DFT results

compound  space group  case  measured  method  remark  result
TiGeO4  Pnc2  Al substituting for Ti, 1 in 4  -  LDA  -  energy of substitution 2.66 eV
BiSbSe3  Pnma, No. 62  (100) facet, thickness t = 11.6 Å  -  PW91  -  VBM depth below vacuum 5.38 eV
GaScSb2SeTe5  Pm, No. 6  -  -  GGA-PBE  -  formation energy per atom -0.44 eV per atom
Zn2PCl  -  nanosheet  -  HSE06@PBE  -  computed band gap Eg 1.09 eV
InGa2Al2As4P  Cm, No. 8  -  -  PBE+D3  doubtful: it includes the strain energy of another functional's geometry  formation energy per atom -0.39 eV per atom
Hf3ZrN4  Cm, No. 8  -  -  GGA-PBE  -  V/N 11.9 Å^3/atom
ScSi2NbO8  I-4m2, No. 119  point defect Ta_Nb, 1/4 substitution  -  LAK  doubtful: it includes the strain energy of another functional's geometry  energy of substitution -0.80 eV
HfZrO4  Pmmn, No. 59  (010) facet, thickness t = 8.9 Å  -  GGA-PBE  -  VBM depth below vacuum 5.06 eV
KNi2Se2  I4/mmm, No. 139  point defect Mn_Ni, 1/10 substitution  -  PET-OMat-S (machine-learned potential)  -  energy of substitution -0.62 eV
β-brass (CuZn)  Pm-3m  Fe substituting for Cu, 25% Fe  -  GGA-PBE  -  density of electronic states g(E) within roughly 0.4 eV on either side of the Fermi level 0.321 states/eV per atom; spin polarization near the Fermi level 19.16 %; total magnetic moment per cell 0.855 Bohr magnetons; largest single-site spin moment (m_max) 1.205 Bohr magnetons
antiperovskite Li3OCl  -  neutral point defect V_Cl, 40-atom supercell  -  HSE06@PBE  -  computed widest DOS gap near the Fermi level EF 3.202 eV; computed E_LUMO − E_HOMO 0.958 eV; total magnetic moment per cell 1 Bohr magnetons; largest single-site spin moment (m_max) 0.010 Bohr magnetons
PtBiTe  P213  Se substituting for Te, 1 in 8  -  r²SCAN  -  lattice constant a 6.700 Å; mean dopant–neighbour distance over the 4 closest atoms 2.753 Å; change in average atomic volume -1.075 %
Na6SiTe  P-6m2, No. 187  (11-20) facet, thickness t = 13.3 Å  -  LDA  -  electron work function 2.96 eV
HfNF  F-43m  (110) surface, 12.7 Å film  -  GGA-PBEsol  -  VBM depth below vacuum 5.02 eV
NbW  Cmmm, No. 65  -  -  GGA-PBEsol  -  lattice constant a 3.195 Å; b lattice parameter 4.523 Å; c 4.537 Å; crystal density 14.02 g/cm³; mean NN distance 2.769 Å; minimum distance between any two atoms 2.769 Å
TaNbC2  R-3m, No. 166  neutral point defect V_Ta, 28-atom supercell  -  SCAN  -  density of electronic states g(E) within roughly 0.4 eV on either side of the Fermi level 0.271 states/eV per atom
Ru2CoNi  Pmmm, No. 47  -  -  GGA-PBEsol  without LO-TO splitting  top zone-centre optical mode 248 cm-1
Al4CoRu3  Im-3m, No. 229  -  -  GGA-PBE  -  θD^el 529.8 K
LaAgO2  P63/mmc  neutral Ag vacancy, 32-atom cell  -  GGA-PBE  -  total magnetic moment per cell 0.934 Bohr magnetons; largest single-site spin moment (m_max) 0.093 Bohr magnetons
hcp Rh  -  (10-11) facet, thickness t = 6.2 Å  bulk Rh (Fm-3m): band gap 0 eV (a metal, no gap)  GGA-PBEsol  -  computed band gap Eg 0.00 eV
AlGa2BN4  Amm2, No. 38  -  -  GGA-PBEsol  -  V/N 9.7 Å^3/atom
YSc5N6  P2/m, No. 10  -  -  LDA  doubtful: it includes the strain energy of another functional's geometry  formation energy per atom -2.31 eV per atom
In4P3As  Cm, No. 8  (010) facet, thickness t = 8.4 Å  -  r²SCAN  -  mean NN distance 2.532 Å; vertical distance between the film's topmost and bottommost nuclei 7.017 Å; minimum distance between any two atoms 2.492 Å
wurtzite GaP  -  (10-10) facet, thickness t = 10.1 Å  GaP (P63mc): band gap 2.19 eV (nanostructure, film, 10 K, photoluminescence excitation)  PBE0@PBE  -  computed min. direct gap 2.921 eV
ScAlO3  R3c, No. 161  (11-20) facet, thickness t = 10.2 Å  -  GGA-PBE  -  electron affinity 2.78 eV
D023 ZrAl3  I4/mmm, No. 139  (100) facet, thickness t = 4.0 Å  -  r²SCAN  doubtful  density of electronic states g(E) within roughly 0.2 eV on either side of the Fermi level 0.574 states/eV per atom
TiV2NbO8  Pmmm  -  -  GGA-PBEsol  -  computed band gap Eg 0.00 eV
Nb3As3I2Br  Cm, No. 8  -  -  MACE-MPA-0 (machine-learned potential)  -  arithmetic mean of the Voigt and Reuss shear moduli 13.85 GPa; E_VRH 35.78 GPa; ω_max(Γ) of the simulation cell 200.5 cm-1
ZrGeO4  I41/a  -  a = 4.87, c = 10.57 Å (scheelite type)  r²SCAN  -  lattice constant a 4.879 Å; c 10.59 Å; crystal density 6.004 g/cm³; mean NN distance 1.837 Å; minimum distance between any two atoms 1.775 Å
WMoN2  Pmc21, No. 26  neutral point defect V_Mo, 32-atom host supercell, chemical potentials taken from the elemental phases  -  SevenNet-0 (machine-learned potential)  -  formation energy E_f 0.88 eV
WVSe2Te2  P-6m2  Sb substituting for Se, 1 in 8  -  LDA  -  density of electronic states g(E) within roughly 0.4 eV on either side of the Fermi level 0.510 states/eV per atom; spin polarization near the Fermi level -10.42 %; total magnetic moment per cell 2.738 Bohr magnetons; largest single-site spin moment (m_max) 0.790 Bohr magnetons
KLaTi2O6  I-42m, No. 121  (100) facet, thickness t = 5.5 Å  -  GGA-PBEsol  -  surface energy σ 0.83 J m⁻²